Mo2S3Te, free-standing 2D crystal; HSE06; electron affinity χ 3.94 eV
hafnium titanate (C2/m, No. 12); RPBE; theoretical bandgap 2.69 eV; vs experimental value: HfTiO4 (orthorhombic, Pbcn): optical gap 3.42 eV (film, as deposited, indirect allowed transition, XPS Hf:Ti 0.48:0.52, optical absorption)
Pb4SSeTe2 (Pmm2, No. 25), neutral Pb-site vacancy (site 3 of 4), 32-atom cell, from the pure elements; r²SCAN+rVV10 (remark: doubtful: it includes the strain energy of another functional's geometry); defect formation energy 2.59 eV
Zn4MgS5 (R3m, No. 160); PBE (remark: without LO-TO splitting); maximum zone-center phonon frequency (no LO-TO splitting) 386 cm-1
Mo2WC3 (P-6m2, No. 187), neutral W-site vacancy, 24-atom cell; PBEsol; density of states within about 0.4 eV of the Fermi energy 0.299 states/eV per atom
SnSiO4 (Cmmm, No. 65), neutral Si-site vacancy, under +1.5% of biaxial strain in the (010) plane ({110} on the underlying tetragonal axes), 24-atom cell; PBEsol; total spin magnetic moment of the cell 3.972 μB; maximum atom-resolved spin moment 0.478 μB
TiSiC2 (R3m), neutral C vacancy (next to 3 Si and 1 Ti), 64-atom cell, from the pure elements; PET-MAD-S 1.6 (machine-learned potential); defect formation energy 1.64 eV
BaSi6 (Cmcm, No. 63); PET-MAD-S 1.6 (machine-learned potential); mean atomic volume 20.0 Å³ per atom; vs experimental value: volume 19.84 Å³/atom (293 K, diffraction)
ZrSi2N4 (I-42d, No. 122); PET-MAD-S 1.6 (machine-learned potential); formation enthalpy -1.34 eV atom⁻¹
Ti2Zn3Ge3 (C2/m, No. 12), Li-for-Zn substitution (next to 6 Ge, 4 Ti and 2 Zn), 1 in 9; LDA; density of states within about 0.4 eV of the Fermi energy 0.453 states/eV per atom
GeSi3 (R-3, No. 148), In-for-Ge substitution, 1 in 8; TPSS; density of states within about 0.4 eV of the Fermi energy 0.150 states/eV per atom
arsenic triselenide (C2/m, No. 12), neutral Se-on-As antisite defect (3-fold site), 30-atom cell, Se-rich; PBE+D3(BJ); defect formation energy 0.79 eV
YNbO4 (P21), (001) surface, 5.3 Å film; PBE; theoretical smallest valence-to-conduction band gap at the same k-point 2.709 eV; vs experimental value: bulk YNbO4 (C2/c): optical gap 4.4 eV (luminescence excitation spectrum)
Ti2Hf2C3N (R3m, No. 160); PET-OMAD-S (machine-learned potential); compression modulus 240 GPa
AlCuAg (P3m1, No. 156), neutral Ag-on-Cu antisite defect, 27-atom cell; PBEsol; density of states within about 0.4 eV of the Fermi energy 0.311 states/eV per atom
Sr2ZrTiO6 (Fm-3m); PBE+U; mean atomic volume 13.5 Å³ per atom
ReMo3S8 (Pmm2, No. 25), neutral S-site vacancy (site 1 of 4), 24-atom cell; PBE+D3(BJ) (remark: doubtful); density of states within about 0.4 eV of the Fermi energy 0.324 states/eV per atom
NaLi7B4O10 (P1); MACE-MPA-0 (machine-learned potential); formation enthalpy -2.37 eV atom⁻¹
Sc2Li2TeSe3 (R3m, No. 160); PBEsol; formation enthalpy -1.20 eV atom⁻¹
MoSeTe (P6_3mc, No. 186); LDA; m_e* 0.55 m₀
AlInSc3N5 (010) (Imm2, No. 44), 9.0 Å film; PBEsol; IP 4.05 eV
Ni2CoFe (110) (Pmmm, No. 47), 6.0 Å film; PET-OMat-S (machine-learned potential); specific surface energy 2.11 J/m2
fluorite-type cobalt disilicide (Fm-3m, No. 225), Zn-for-Co substitution, 1 in 8; PET-OMat-S (machine-learned potential); energy of substitution 2.32 eV
ZrWS2Te2 (P-6m2, No. 187), Se-for-Te substitution, 1 in 8; rVV10; a-axis lattice constant 3.582 Å; c lattice constant 13.08 Å; average of the 3 shortest interatomic distances from the doping site 2.586 Å; relative change in volume per atom -1.141 %